Computed values

SrClF (space group Pnma, No. 62) was studied in r2SCAN meta-GGA, where its average volume per atom equals 19.5 Å³ per atom. In experiments on SrClF (P4/nmm), the volume is 19.74 Å³/atom (diffraction).

Within r2SCAN meta-GGA, Cs2YbF4 (space group I4/mmm) is found to have a ΔHf of -3.39 eV atom⁻¹.

Ga2(NH2)Cl4 (space group P1) was studied in r2SCAN+D4, where its magnetic moment per atom equals 0.00 Bohr magnetons per atom.

anatase-type ZrO2 (space group I41/amd) was studied in HSE06 hybrid DFT, where its calculated VBM–CBM gap equals 5.55 eV. Measurements on ZrO2 (phase not stated) find a band gap of 5.8 eV (gate oxide).

Within HSE06 hybrid DFT, Li2ZrS3 (space group P-1, No. 2) is found to have a calculated VBM–CBM gap of 1.90 eV.

Within r2SCANh, Ca2AlVO6 (space group P21/c, No. 14) is found to have a magnetic moment per atom of 0.00 Bohr magnetons per atom.

Within r2SCAN+rVV10, Cs2Sn2O3 (space group R-3m) is found to have a magnetic moment per atom of 0.00 Bohr magnetons per atom.

AgInTe2 (space group Pmc21, No. 26) was studied in HSE06 hybrid DFT, where its calculated VBM–CBM gap equals 0.77 eV. In the lab, AgInTe2 (I-42d) shows a band gap of 0.99 eV (300 K, indirect, absorption).

BaCuBiAs (space group I4/mmm) (wavelength: 555, thickness: 10) was studied in r2SCAN, for the best-conducting or the mean polarisation, where its energy of the first plasmon for the polarisation of highest conductivity or averaged over polarisations equals 2.34 eV.

Within r2SCAN meta-GGA, fluorite-type NbH2 (space group Fm-3m) is found to have a highest zone-centre vibrational wavenumber excluding the longitudinal-optical (LO) shift of 1294 cm⁻¹, a lowest optical phonon frequency of 1059 cm⁻¹ and a H vibrational wavenumber (in phase with its own images) of 1177 cm⁻¹.

Within r2SCAN+rVV10, Al2TeS4 (space group C2/m) is found to have a ρ of 3.17 g/cm^3, an energy relative to competing phases of 71 meV/atom and an atomization energy per atom of 4.01 eV atom⁻¹.

HfB12 (space group Fm-3m, No. 225) was studied in r2SCAN meta-GGA, where its average volume per atom equals 7.7 Å³ per atom.

Within r2SCAN+rVV10, NiPtTe2 (space group R3m, No. 160) is found to have a degree of current spin polarization (negative when minority-spin dominated) of 0.0 %, a vF (rms) of 5.79 10⁵ m/s, a smallest unscreened plasma frequency for any polarisation direction of 3.53 eV, a ρλ of 12.6 10⁻¹⁶ Ω m², a best-axis ρλ product of 10.5 10⁻¹⁶ Ω m² and a highest ρλ among the transport axes of 21.1 10⁻¹⁶ Ω m².

KCdBS3 (space group P1, No. 1) was studied in r2SCAN meta-GGA, where its ρ equals 3.07 g/cm^3, its energy relative to competing phases equals 103 meV/atom and its atomization energy per atom equals 3.68 eV atom⁻¹.

Within r2SCAN+rVV10, NaAl5Ge (space group Cmcm) is found to have a degree of current spin polarization (negative when minority-spin dominated) of 0.0 %, a vF (rms) of 11.24 10⁵ m/s, a smallest unscreened plasma frequency for any polarisation direction of 0.76 eV, a ρλ of 12.4 10⁻¹⁶ Ω m², a best-axis ρλ product of 7.9 10⁻¹⁶ Ω m² and a highest ρλ among the transport axes of 714.2 10⁻¹⁶ Ω m².

Zr2NCl2 (space group P-3m1, No. 164) was studied in r2SCAN+rVV10, where its calculated VBM–CBM gap equals 0.00 eV.